DFT results

Be1 Hg1 S2 [#33], (100) surface plane, outermost layer S, subsurface Hg, from the bulk band edges; HSE06 hybrid DFT; valence band maximum below the vacuum level: 6.55 eV
Ag2SnGeS4 [Pmn21], (010) surface, ending in 2 S over 2 Ag, from the bulk band edges; HSE06 hybrid DFT; valence band maximum below the vacuum level: 5.91 eV
B4 Fe3 O12 Sm1 [#155], (11-23) surface plane, outermost layer half a layer of O, subsurface half a layer of Fe, B, 2 O, half a layer of O, O, half a layer of B, Fe, 2 O, 2 O, B (out of BO) and 2 Fe, from the bulk band edges; r2SCAN+U (remark: 4f levels left out); valence band maximum below the vacuum level: 7.13 eV
orthorhombic MgGeN2, (100) surface plane, outermost layer N, subsurface MgGeN, from the bulk band edges; r2SCAN meta-GGA; valence band maximum below the vacuum level: 5.82 eV
As2 Ca1 O6 [#162], (10-10) surface plane, outermost layer 2 O, subsurface As, from the bulk band edges; HSE06 hybrid DFT; valence band maximum below the vacuum level: 10.08 eV
Cl3 Mg1 Rb1 [#194], (10-10) surface plane, outermost layer Rb2Cl2, subsurface 2 Cl, from the bulk band edges; HSE06 hybrid DFT; valence band maximum below the vacuum level: 7.18 eV
Ba3 Mo4 O16 Sr1 [#1], (001) surface plane, outermost layer Ba, subsurface O and O, from the bulk band edges; HSE06 hybrid DFT; valence band maximum below the vacuum level: 6.49 eV
Ge2SeS [P21/m], (001) surface, ending in Ge over S, from the bulk band edges; r2SCAN+rVV10; valence band maximum below the vacuum level: 4.90 eV [lab value: Ge2SeS (alloy, Pnma): ionisation energy = 5.6 eV (XPS)]
Ba1 O6 Sr5 [#12], (111) surface plane, outermost layer Sr2O2, subsurface BaSrO2, from the bulk band edges; r2SCAN meta-GGA; valence band maximum below the vacuum level: 3.71 eV
Be1 Ca2 O7 Si2 [#113], (110) surface plane, outermost layer SiO, subsurface 2 O, from the bulk band edges; r2SCAN meta-GGA; valence band maximum below the vacuum level: 7.50 eV
Sr2H3I [P-3m1], (10-10) surface, ending in half a plane of HI over SrH, from the bulk band edges; HSE06 hybrid DFT; valence band maximum below the vacuum level: 4.85 eV
Cs2 F6 K1 V1 [#166], (01-12) surface plane, outermost layer half a layer of Cs, subsurface F, from the bulk band edges; r2SCAN+U; valence band maximum below the vacuum level: 3.22 eV
trirutile-type Li2TiF6, (101) surface plane, outermost layer LiF, subsurface F, from the bulk band edges; r2SCAN meta-GGA; valence band maximum below the vacuum level: 9.32 eV
Cl17 P1 W6 [#5], (100) surface plane, outermost layer Cl, subsurface 3 Cl, from the bulk band edges; HSE06 hybrid DFT; valence band maximum below the vacuum level: 6.85 eV
Ba2 F6 Zn1 [#64], (001) surface plane, outermost layer half a layer of F, subsurface F, from the bulk band edges; r2SCAN meta-GGA; valence band maximum below the vacuum level: 7.31 eV
Ba3 C3 Ir1 N3 [#176], (0001) surface plane, outermost layer Ba3 C3 Ir1 N3, subsurface Ba3 C3 Ir1 N3, from the bulk band edges; r2SCAN meta-GGA; valence band maximum below the vacuum level: 2.25 eV
Ce1 Hf7 O16 [#2], (100) surface plane, outermost layer O, subsurface O and 2 O, from the bulk band edges; r2SCAN meta-GGA; valence band maximum below the vacuum level: 5.95 eV
Mo1 O8 Sc2 Zr1 [#65], (112) surface plane, outermost layer O, subsurface 3 O, from the bulk band edges; HSE06 hybrid DFT; valence band maximum below the vacuum level: 7.95 eV
As3 Sb1 Te6 [#11], (001) surface plane, outermost layer Te, subsurface As, from the bulk band edges; r2SCAN+rVV10; valence band maximum below the vacuum level: 4.83 eV
Cr1 N1 [#63], (111) surface plane, outermost layer half a layer of Cr, subsurface N, from the bulk band edges; HSE06 hybrid DFT; valence band maximum below the vacuum level: 4.93 eV
Ba2Cu2O3 [C2/m], (001) surface, ending in O over Ba, from the bulk band edges; r2SCAN meta-GGA (remark: The ionisation energy lies outside the usual range, so it may be wrong); valence band maximum below the vacuum level: 1.28 eV
Ba1 P10 [#36], (110) surface plane, outermost layer P, subsurface P and P, from the bulk band edges; HSE06 hybrid DFT; valence band maximum below the vacuum level: 5.42 eV
F1 Nd1 S1 [#129], (001) surface plane, outermost layer S, subsurface Nd, from the bulk band edges; r2SCAN meta-GGA (remark: 4f levels left out); valence band maximum below the vacuum level: 6.71 eV
Cu2C3N3H5I2 [#2], (102) surface plane, outermost layer H, subsurface CN, from the bulk band edges; r2SCAN+rVV10; valence band maximum below the vacuum level: 4.90 eV